Computed values

When Cs2SnI6 in Fm-3m is calculated with LDA, the bulk modulus B_0 is 24 GPa.

When PdSSe in P2_1/c, No. 14 is calculated with PET-MAD-S 1.6 (machine-learned potential) (remark: doubtful: it relaxed to a cell whose proportions differ from the given one's by over 8%), the bulk modulus B_0 is 31 GPa.

We ran SevenNet-l3i5 (machine-learned potential) on Cd3Mg2O6Zn in Cm, No. 8 and found that its bulk modulus B_0 is 104 GPa.

We ran MACE-MPA-0 (machine-learned potential) on Al5Cu4Ni in Cm, No. 8 and found that its bulk modulus B_0 is 121 GPa.

We ran PBE on InGa3Sb3As in Amm2 and found that its bulk modulus B_0 is 47 GPa.

When ordered ZrSn0.5Si0.5O4 in P-1, No. 2 is calculated with PBEsol, the bulk modulus B_0 is 214 GPa.

We ran SevenNet-l3i5 (machine-learned potential) on Mo3Re in P4/mmm, No. 123 and found that its bulk modulus B_0 is 297 GPa.

When galena (PbS) is calculated with PET-OMat-S (machine-learned potential), the bulk modulus B_0 is 49 GPa. As measured, it has a bulk modulus of 51 GPa (alpha, rock salt (B1), angle-dispersive powder XRD in DAC).

When Rb2AgSb in Cmcm is calculated with PBEsol, the bulk modulus B_0 is 17 GPa.

We ran PET-OMat-S (machine-learned potential) on HfO4V in Pmc2_1, No. 26 and found that its bulk modulus B_0 is 77 GPa.

We ran MACE-MPA-0 (machine-learned potential) on Hf2LuZr in P-6m2, No. 187 and found that its bulk modulus B_0 is 79 GPa.

When L12 Ni3Pd in Pm-3m, No. 221 is calculated with MEAM (force field), the bulk modulus B_0 is 187 GPa.

When Ta in Im-3m, No. 229 is calculated with vdW-DF-cx, the bulk modulus B_0 is 209 GPa. In the lab, Ta (Im-3m) shows a bulk modulus of 200 GPa (300 K).

We ran PBEsol on AlBGa3InP6 in P1, No. 1 and found that its bulk modulus B_0 is 90 GPa.

We ran PBE+D3 on Bi3SeTe2 in P3m1, No. 156 and found that its bulk modulus B_0 is 35 GPa.

We ran PBEsol on InNaS2 in R-3m, No. 166 and found that its bulk modulus B_0 is 51 GPa.